Simulation summary

Pd3 S2 Tl3 (P-3m1, no. 164) was studied in r2SCAN, where its net magnetic moment equals 0.00 μB per atom.
Cs2Zn3SiP4 (C222) was studied in r2SCAN, where its volume equals 23.9 Å³ per atom.
CsCl-type LaIn (Pm-3m, no. 221) was studied in PBE, where its density equals 6.77 g/cm³, its energy above competing phases equals -36 meV/atom, its cohesive energy equals 3.79 eV/atom and its states at Fermi level equals 0.53 per eV per atom.
Mn2TiRuO6 (P1) was studied in r2SCAN+U, where its formation energy equals -2.18 eV per atom.
CsZnPdF5 (Imma) was studied in r2SCAN+rVV10, where its volume equals 15.9 Å³ per atom.
Within PBE, tetragonal PdO (P42/mmc, no. 131) is found to have a volume of 12.9 Å³ per atom. When it is measured, the volume is 12.23 Å³/atom (diffraction).
Within r2SCAN, Ga4AlAs5 (I-4m2) is found to have a formation energy of -0.49 eV per atom.
As1 B1 Na1 Ni3 (P6/mmm, no. 191) was studied in r2SCAN, where its net magnetic moment equals 0.00 μB per atom.
B5 C7 Li6 (P-62m, no. 189) was studied in PBE, where its density equals 2.21 g/cm³, its energy above competing phases equals 7 meV/atom, its cohesive energy equals 5.64 eV/atom and its states at Fermi level equals 0.13 per eV per atom.
Within r2SCAN+U, Ba1 Fe4 Na1 O8 (P-31m, no. 162) is found to have a density of 4.37 g/cm³, an energy above competing phases of 100 meV/atom and a states at Fermi level of 0.24 per eV per atom.
K3SbS4 (I-43m) was studied in PBE, where its calculated least direct gap equals 2.27 eV.
LaSbO4 (C2/c) was studied in HSE06, where its calculated band gap equals 4.16 eV.
Within r2SCAN+U, PbFe2(AsO4)2(OH)2 (C2/m) is found to have a volume of 11.6 Å³ per atom. As measured, it has a volume of 11.50 Å³/atom (diffraction).
CaCu5-type YCo5 (double counting: fixed, kelvin: 600) was studied in PBEsol+DMFT at 600 K with a fixed double counting, paramagnetic, where its paramagnet's gap by DMFT equals 0.0 eV, its mass enhancement by DMFT equals 2.2, its electronic heat capacity coefficient γ by DMFT, per formula unit equals 88.5 mJ/(mol K²), its paramagnet's largest lasting local moment along one axis by DMFT equals 0.8 μB and its largest instantaneous local moment along one axis by DMFT equals 1.58 μB.
Within r2SCAN, Cr1 F4 (P41212, no. 92) is found to have a volume of 11.8 Å³ per atom. When Cr1 F4 (C2/c) is measured, the volume is 12.42 Å³/atom (diffraction).
Within r2SCAN+U, Mn2 O4 Sr1 (P21/m, no. 11) is found to have a density of 4.66 g/cm³ and an energy above competing phases of 9 meV/atom.
C6 Fe2 N6 Os1 (P-31m, no. 162) was studied in r2SCAN, where its formation energy equals 0.18 eV per atom.
Within r2SCAN+rVV10, Pt1 Te2 Y2 (R-3m, no. 166) is found to have a volume of 31.0 Å³ per atom.
Within PBEsol+U+V (U and V by linear response), Co1 F6 Ti1 (R-3, no. 148) is found to have a largest moment of an atom by PBEsol+U+V of 2.64 μB.
Within r2SCAN+rVV10, Be1 Hf3 Sb3 Zr2 (P63/mcm, no. 193) is found to have a density of 10.20 g/cm³, a cohesive energy of 5.60 eV/atom and a states at Fermi level of 0.351 per eV per atom.
Within HSE06, chalcopyrite GaAlAs2 (I-42d) is found to have a calculated band gap of 2.09 eV.
Within PBE, As2 Fe1 (Pnnm, no. 58) is found to have a density of 7.45 g/cm³, an energy above competing phases of -92 meV/atom and a cohesive energy of 3.88 eV/atom. Measurements on it find a density of 7.472 g/cm³ (loellingite, from unit cell).
Within r2SCAN, SbSeI (Pnma) is found to have a density of 5.03 g/cm³, an energy above competing phases of 12 meV/atom and a cohesive energy of 2.46 eV/atom. When it is measured, the density is 5.88 g/cm³ (298 K, X-ray).
Within r2SCAN, Nb1 W1 (Fd-3m, no. 227) is found to have a volume of 16.7 Å³ per atom.